First-principles data

compound & space group & measured & method & remark & result \\
\hline
bismuth niobate & Cmc2$_1$, no. 36 & BiNbO4 (P-1): volume = 13.55 Å³/atom (diffraction) & r2SCAN meta-GGA & - & volume 13.9 A^3/atom \\
NiPt4Al5 & P3m1 & - & mBEEF & doubtful: it includes the strain energy of another functional's geometry & enthalpy of formation -0.53 eV/atom \\